* cubic perovskite CdRbCl3: PW91 ν (Hill average) 0.311, v_L (polycrystal) 3.756 km/s, polycrystalline transverse sound velocity 1.966 km/s, Debye temperature (elastic) 212.1 K
* Al4YBN6 (P3m1): HSE06@PBE calculated minimum direct band gap 3.349 eV
* ZrN (P63/mmc), (10-10) plane strained biaxially by +1.5%: PBE cell parameter along the c axis 5.578 Å, calculated density 7.045 g/cc, average nearest-neighbor distance 2.295 Å, shortest N–neighbor distance in the first coordination shell 2.295 Å, longest N–X distance (X = first-shell neighbor) 2.328 Å, strain along the (10-10) plane normal -0.812 %; vs lab value: unstrained ZrN (fcc, Fm-3m): density = 7.09 g/cm³
* In2AsSb (P3m1): HSEsol calculated E_g 0.00 eV; vs lab value: InAs0.50Sb0.50 (alloy, zinc blende, F-43m): band gap = 0.11 eV (film, 5 K, magneto-infrared transmission)
* NaTlI2 (P4/mmm): MACE-MPA-0 (machine-learned potential) cell volume per atom 36.7 Å³/atom
* GaInCu2O4 (Pmma): SevenNet-0+D3(BJ) (machine-learned potential) (remark: without LO-TO splitting) ω_max(Γ) 728 cm⁻¹
* wurtzite InN, (10-10) plane strained biaxially by -4.5%: PBE+D3(BJ) E(ε) − E(0) 42.52 meV/atom, mean in-plane stress (negative in compression) -9.507 GPa
* AlGaYN3 (Imm2): MACE-MPA-0 (machine-learned potential) min. optical phonon freq. at Γ (imag. as negative) -277.5 cm⁻¹
* MoTi (Cmmm): optB88-vdW bulk modulus K 180 GPa
* CoVP (Pnma): PBE cell volume per atom 11.4 Å³/atom
* ZnMg3O4 (Pm-3m): SevenNet-l3i5+D3(BJ) (machine-learned potential) formation energy -2.47 eV per atom
* SnO, sheet: MACE-MPA-0 (machine-learned potential) formation energy -1.35 eV per atom
* Sn2CSi5 (Cmm2): r²SCAN unit-cell parameter a 7.618 Å, unit cell dimension b 7.763 Å, cell parameter along the c axis 5.512 Å, calculated density 3.971 g/cc, average nearest-neighbor distance 2.215 Å, shortest Sn–neighbor distance in the first coordination shell 2.298 Å
* K2HF (P4/mmm), (110) plane strained biaxially by +3%: PBE mean high-frequency relative permittivity 2.318, long-wavelength index of refraction (isotropic average) 1.523
* La4Ni3O10 (I4/mmm), +0.8% biaxial strain in the (001) plane: PBEsol strain along the (001) plane normal -0.785 %
* body-centered cubic Mo: LDA DOS near E_F (about ±0.2 eV) 0.619 states/eV per atom, Fermi velocity averaged over the Fermi surface 8.158 10⁵ m/s, arithmetic mean of the Voigt and Reuss shear moduli 128.7 GPa, polycrystalline Young's modulus (Hill) 336.6 GPa, elastic constant C11 512.0 GPa, elastic constant C12 180.4 GPa; vs lab value: shear modulus = 120 GPa (bcc), Young's modulus = 331 GPa (298 K), C11 = 455 GPa (single crystal), C12 = 163 GPa (body-centered cubic, quoted earlier experiment)